Q: What does HSE06 give for FrK2Ag3Bi2 (R-3m, No. 166)?
A: The elastic constant C44 is 12.78 GPa, the Poisson's ratio (Hill average) is 0.257, the longitudinal speed of sound in a polycrystal is 2.197 km/s, the transverse speed of sound in a polycrystal is 1.256 km/s and the elastic Debye temperature is 126.2 K.

Q: What does PBEsol give for a neutral vacant gallium site (3-fold site) in LaPdGa5 (P4/mmm, No. 123) (supercell size: 28 atoms, reference: pure elements)?
A: The formation energy is 1.06 eV.

Task: estimate the HSE06 result for U2OsAl3 (P63/mmc, No. 194) (remark: doubtful: it includes the strain energy of another functional's geometry).
Answer: formation energy -0.53 eV/atom

Task: estimate the PBEsol+D3 result for a neutral vacant silicon site (site 2 of 2) in SnGeSi2O8 (P2, No. 3) (24 atoms per supercell).
Answer: net spin moment of the cell 4 μB and largest spin moment on one atom 0.637 μB

Task: estimate the WC result for α-titanium.
Answer: density of states within about 0.4 eV of the Fermi level 1.340 states/eV per atom

Task: estimate the HSE06 result for the (100) surface plane of Rb4OBr2 (I4/mmm, No. 139) (5.4 Å thin film).
Answer: ionization potential 3.08 eV

Q: What does r²SCAN give for the (010) surface plane of SiGe (Cm, No. 8) (H-capped slab of thickness 3.9 Å)?
A: The distance between the film's outermost nuclei other than H is 1.931 Å and the shortest distance between two atoms other than H is 2.338 Å.

Task: estimate the r2SCAN+SOC result for Pt5Ag (P4/mmm, No. 123).
Answer: density of states within about 0.4 eV of the Fermi level 1.107 states/eV per atom

Task: estimate the MS1 result for the (110) surface plane of Hf2Pt2GaBi (I-42d, No. 122) (8.9 Å thin film) (remark: doubtful: it includes the strain energy of another functional's geometry).
Answer: surface energy 1.72 J/m2

Task: estimate the r²SCAN result for a neutral Ba vacancy in Ba2Ag4SnGe3 (P-4m2) (30-atom cell).
Answer: density of states within about 0.4 eV of the Fermi level 0.494 states/eV per atom

Task: estimate the MACE-MPA-0 (machine-learned potential) result for BaAg2Al (R-3m, No. 166) (remark: without LO-TO splitting).
Answer: highest zone-center phonon 221 cm-1

Task: estimate the LDA result for the (010) surface plane of SbGaS2Te (Cc, No. 9) (18.6 Å thin film).
Answer: computed band gap 0.88 eV

Q: What does HSE06 give for Se substituting for O in Na3POS3 (Cmc21) (1 in 4)?
A: The lattice constant a is 9.762 Å, the lattice constant b is 11.69 Å, the lattice constant c is 6.143 Å, the mean distance from the doped site to its nearest neighbour is 2.163 Å and the change in volume per atom is 6.433 %.

Task: estimate the PBEsol result for the (001) surface plane of Ba5Sb4 (Cmce, No. 64) (13.5 Å thin film).
Answer: ionization potential 2.62 eV

Task: estimate the HSEsol result for the (100) surface of Bi2Se3 (P21/m) (7.2 Å film).
Answer: computed band gap 1.60 eV
Experimentally, bulk Bi2Se3 (rhombohedral alpha, R-3m) has a band gap of 0.35 eV.

Task: estimate the r²SCAN result for a cadmium-on-aluminum substitution in lutetium orthoaluminate (LuAlO3) (Imma, No. 74) (1/8 substitution) (remark: doubtful).
Answer: substitution energy 8.80 eV

Task: estimate the r²SCAN result for a cobalt-on-nickel substitution (next to 8 Ni and 4 V) in V4Ni5 (I4/mmm, No. 139) (1/15 substitution).
Answer: substitution energy 0.40 eV

Q: What does HSE06 give for an antimony-on-iron substitution in iron digermanide (FeGe2) (I4/mcm, No. 140) (1/8 substitution) (remark: doubtful: it includes the strain energy of another functional's geometry)?
A: The substitution energy is 2.33 eV.

Q: What does HSEsol give for a (110) slab of CaLaS2 (approximately 12 Å thick, {100} in cubic notation, with magnesium replacing the outermost calcium)?
A: The density of states within about 0.2 eV of the Fermi level is 0.331 states/eV per atom.

Task: estimate the r²SCAN result for a neutral interstitial oxygen atom in Ta3Mo2 (P4/mmm, No. 123) (40 atoms per supercell).
Answer: density of states within about 0.4 eV of the Fermi level 0.730 states/eV per atom

Q: What does WC give for the (001) surface plane of Ba2NiO4 (I4/mmm, No. 139) (12.9 Å thin film)?
A: The density of states within about 0.2 eV of the Fermi level is 1.072 states/eV per atom.

Task: estimate the HSE06 result for PbCl2F (I4/mmm, No. 139).
Answer: computed band gap 1.61 eV

Q: What does r²SCAN give for caesium manganese bromide (CsMnBr3) (P63/mmc, No. 194) (remark: not the ground state)?
A: The largest spin moment on one atom is 4.599 μB.
In the lab, it shows an ordered moment of 3.5 μB (CsNiCl3 type, for Mn, 4.5 K).

Q: What does PBEsol give for ScAu5 (C2/m, No. 12)?
A: The formation energy is -0.42 eV/atom.

Task: estimate the r2SCAN+rVV10 result for a neutral iron-on-aluminum antisite defect in MnFeAl2 (Fm-3m, No. 225) (32 atoms per supercell).
Answer: density of states within about 0.4 eV of the Fermi level 0.618 states/eV per atom, spin polarisation near the Fermi level -44.07 % and largest spin moment on one atom 3.432 μB

Task: estimate the LDA result for the (001) surface plane of HfFeGe (P4/nmm, No. 129) (12.4 Å thin film).
Answer: density of states within about 0.2 eV of the Fermi level 0.377 states/eV per atom

Task: estimate the r²SCAN result for the (110) surface plane of MgS2 (Pa-3, No. 205) (8.6 Å thin film).
Answer: computed band gap 2.27 eV

Task: estimate the r2SCAN+SOC result for a neutral Ag vacancy in AgCu2Al4 (R-3m) (28-atom cell, from the pure elements).
Answer: formation energy 0.84 eV

Task: estimate the PBEsol result for a gallium-on-tantalum substitution in tantalum heminitride (Ta2N) (P-31m, No. 162) (16.7% Ga substitution).
Answer: density of states within about 0.4 eV of the Fermi level 0.363 states/eV per atom

Task: estimate the PBEsol result for a neutral magnesium-on-platinum antisite defect in MgPt2Ga (P4/mmm, No. 123) (32 atoms per supercell).
Answer: density of states within about 0.4 eV of the Fermi level 0.291 states/eV per atom

Task: estimate the HSE06 result for a nitrogen-on-oxygen substitution (3-fold site) in BaSrSe2O8 (R-3, No. 148) (1/32 substitution).
Answer: computed widest gap near the Fermi level 3.038 eV, computed gap between filled and empty levels 3.038 eV, net spin moment of the cell 1 μB and largest spin moment on one atom 0.639 μB

Task: estimate the PET-OMat-S (machine-learned potential) result for As substituting for S (next to 5 Pb and 1 Sn) in Pb3Sn2S3Te2 (Cm) (1 in 9).
Answer: substitution energy 1.15 eV